DFT (PBEsol) predicts that GaBAsSb (Cc) (remark: without LO-TO splitting) has a top optical phonon of 587 cm⁻¹. r2SCAN meta-GGA gives D022 Al₃V (I4/mmm, no. 139) (+1.6% [100] uniaxial strain, lateral dimensions fixed) (remark: without LO-TO splitting) a top optical phonon of 388 cm⁻¹. Measurements on MnSi (P213) find a highest zone-centre phonon of 452 cm⁻¹ (single crystal, 17 K, Raman scattering). HSE06 hybrid DFT predicts that B20 MnSi (P2₁3, no. 198) (remark: doubtful; without LO-TO splitting) has a top optical phonon of 417 cm⁻¹. r2SCAN meta-GGA predicts that Cs₃PS₃ (R3m, no. 160) (remark: without LO-TO splitting) has a top optical phonon of 446 cm⁻¹. DFT (PBEsol) gives BaSr2S3 (P-3m1) (remark: without LO-TO splitting) a top optical phonon of 255 cm⁻¹. PET-OMAD-S (machine-learned potential) predicts that Hg₈SSe₇ (P3m1, no. 156) (remark: without LO-TO splitting) has a top optical phonon of 245 cm⁻¹. DFT (PBEsol) gives KAu2PSe4 (I222) (at 6 GPa) (remark: without LO-TO splitting) a top optical phonon of 416 cm⁻¹. Experiment gives unstrained VLuO4 (I41/amd) a highest zone-centre phonon of 901 cm⁻¹ (Raman). r2SCAN meta-GGA gives zircon-type VLuO₄ (I4₁/amd, no. 141) (+2% strain applied along the [110] axis) (remark: without LO-TO splitting) a top optical phonon of 919 cm⁻¹. MACE-MPA-0 (machine-learned potential) predicts that InKRb₂Br₄ (P2/m, no. 10) (remark: without LO-TO splitting) has a top optical phonon of 105 cm⁻¹. DFT (PBEsol) gives PdSnBi2 (Cmmm) (on the lattice of PdSnSb2) (remark: without LO-TO splitting) a top optical phonon of 196 cm⁻¹. DFT (PBEsol) gives Zr2ZnSi (P4/mmm) (remark: without LO-TO splitting) a top optical phonon of 339 cm⁻¹. r2SCAN+rVV10 predicts that β-KrF2 (P42/mnm) (at 2 GPa) (remark: without LO-TO splitting) has a top optical phonon of 531 cm⁻¹.